{"formula": "Ba2ZrTiO6", "sg": "Pmm2, no. 25", "case": "+1.6% [100] uniaxial strain, lateral dimensions fixed", "xc": "PBEsol", "electron effective mass [m_e]": 0.75}
{"formula": "MgAg2", "sg": "Fd-3m, no. 227", "xc": "vdW-DF", "remark": "without LO-TO splitting", "maximum zone-center phonon frequency (no LO-TO splitting) [1/cm]": 246}
{"formula": "germanium monosulfide", "sg": "F-43m, no. 216", "lab value": "GeS (Pnma): formation enthalpy -69 kJ/mol (298 K)", "xc": "vdW-DF-C09", "formation enthalpy [eV atom⁻¹]": -0.13}
{"formula": "ZrSi2N4", "sg": "Pm, no. 6", "case": "lattice parameters set to GeSi2N4 values", "xc": "PBE", "calculated direct gap E_g,dir [eV]": 1.562}
{"formula": "CsCl-type MnHg", "sg": "Pm-3m", "case": "+3% biaxial strain in the (111) plane", "lab value": "unstrained MnHg (Pm-3m): volume 18.21 Å³/atom (diffraction)", "xc": "LDA", "average volume per atom [Å³ per atom]": 16.7}
{"formula": "orthorhombic SiS2", "sg": "Ibam", "case": "-2.25% uniaxial strain along [010]", "lab value": "unstrained SiS2 (Ibam): volume 24.96 Å³/atom (diffraction)", "xc": "PBE+D3(BJ)", "average volume per atom [Å³ per atom]": 23.6}
{"formula": "HfSiC2", "sg": "P63mc", "xc": "WC", "calculated bandgap energy [eV]": 0.97}
{"formula": "L12 LuAl3", "sg": "Pm-3m, no. 221", "xc": "r2SCAN", "remark": "doubtful", "Fermi-surface average of v_F [10⁵ m/s]": 8.217}
{"formula": "AuMnC2O6", "sg": "R-3, no. 148", "case": "P = 20 GPa", "xc": "LDA", "net magnetic moment μ [μ_B/atom]": 0.20}
{"formula": "SnSSe", "case": "atomically thin sheet, uniaxial Δa/a_0 = +2.4% at fixed transverse dimensions, with a the shortest lattice vector", "xc": "PBEsol", "electron effective mass [m_e]": 0.34}
{"formula": "Li3BaGaTe4", "sg": "P-43m, no. 215", "case": "lattice parameters set to Li3SrGaTe4 values", "xc": "PET-OMAD-S (machine-learned potential)", "remark": "without LO-TO splitting", "maximum zone-center phonon frequency (no LO-TO splitting) [1/cm]": 368}
{"formula": "manganese aluminum", "sg": "Pm-3m, no. 221", "lab value": "MnAl (τ, P4/mmm): ordered moment 1.94 μB (for Mn)", "xc": "RPBE", "remark": "not the ground state", "maximum site-projected spin moment [Bohr magnetons]": 2.616}